{"compound": "Al5 As6 In2 P1", "space_group": "Cm, monoclinic", "system": "strained +5.4% in shear between [100] and [010]", "method": "DFT (PBE)", "hole effective mass (harmonic mean over directions) [m₀]": 0.186, "strain-induced change in total energy [meV per atom]": 6.457, "shear stress [GPa]": 1.552}
{"compound": "S8 Sn3 Zr1", "space_group": "R-3m, rhombohedral", "method": "RPBE", "hole effective mass (harmonic mean over directions) [m₀]": 1.120}
{"compound": "Mg3 O7 Zn4", "space_group": "R3m, rhombohedral", "system": "R3m ordered phase, 29% dissimilar pairs", "method": "DFT (PBE)", "lattice parameter along the a axis [angstrom]": 3.269, "c-axis lattice parameter [angstrom]": 55.84, "calculated density [g cm⁻³]": 4.303, "mean distance to the closest neighbouring atom [angstrom]": 1.995}
{"compound": "silicon disulfide", "space_group": "Pa-3, cubic", "method": "DFT-LDA", "remark": "doubtful: it includes the strain energy of another functional's geometry", "ΔE (vs. Ibam phase) [meV per atom]": 323.2}
{"compound": "beta-lithium metatitanate", "space_group": "C2/c, monoclinic", "system": "(100) plane strained biaxially by +2%", "method": "DFT (PBE)", "cell volume per atom [Å^3/atom]": 9.3, "experimental value": "unstrained Li2TiO3 (C2/c): volume = 8.86 Å³/atom (diffraction)"}
{"compound": "Ga1 In1 S1 Se1", "system": "2D sheet, -1% equibiaxial in-plane strain", "method": "DFT (r2SCAN)", "mean distance to the closest neighbouring atom [angstrom]": 2.492, "separation of the outermost nuclei along the surface normal [angstrom]": 5.031, "shortest bond length from Ga to its first coordination sphere [angstrom]": 2.393, "distance from Ga to its farthest first-shell neighbor [angstrom]": 2.621}
{"compound": "SiGe", "space_group": "R-3m", "system": "+3% uniaxial strain along [11-20]", "method": "PET-MAD-S 1.6 (machine-learned potential)", "min. optical phonon freq. at Γ (imag. as negative) [cm^-1]": 90.08}
{"compound": "SnGe3Se4", "space_group": "R3m", "method": "vdW-DF-cx", "energy difference ΔE with respect to the Cm ordered configuration [meV per atom]": 9.301}
{"compound": "Au1 F4 Ga1", "space_group": "Cmmm, orthorhombic", "method": "DFT-LDA", "remark": "doubtful: the gap is so narrow that the bands may be inverted", "hole effective mass (harmonic mean over directions) [m₀]": 1.918}
{"compound": "O4 Si1 Sn1", "space_group": "F-43m, cubic", "method": "DFT (PBEsol)", "theoretical E_g^dir [eV]": 2.953}
{"compound": "ScGaN2", "space_group": "R-3m", "system": "+1% biaxial strain in the (0001) plane, other dimensions held", "method": "RPBE", "theoretical E_g^dir [eV]": 2.491}
{"compound": "O6 Si2 Sn1", "space_group": "C222, orthorhombic", "system": "at a pressure of 12 GPa", "method": "DFT (PBEsol)", "theoretical E_g^dir [eV]": 2.916}
{"compound": "C2 W1 Zr1", "space_group": "P4/mmm, tetragonal", "method": "DFT (r2SCAN)", "DOS(E_F) [states/eV per atom]": 0.350, "average Fermi velocity [10⁵ m/s]": 7.720}
{"compound": "Mg1 O4 Zn3", "space_group": "P3m1, trigonal", "system": "-2.25% equibiaxial strain in (10-10), other strain components zero", "method": "vdW-DF-C09", "hole effective mass (harmonic mean over directions) [m₀]": 0.849}
{"compound": "As1 Ga2 P1", "space_group": "P3m1, trigonal", "system": "using the In2PAs cell parameters", "method": "DFT (PBEsol)", "remark": "doubtful", "Hill shear modulus [GPa]": 31.54, "Hill-averaged Young's modulus [GPa]": 62.82, "C11 [GPa]": 64.20, "C12 [GPa]": 2.03, "C13 [GPa]": -4.60, "C33 [GPa]": 72.80}
{"compound": "Li1 Pd1 Si2", "space_group": "Cmcm, orthorhombic", "method": "DFT (PBE)", "formation energy from the elements [eV atom⁻¹]": -0.30}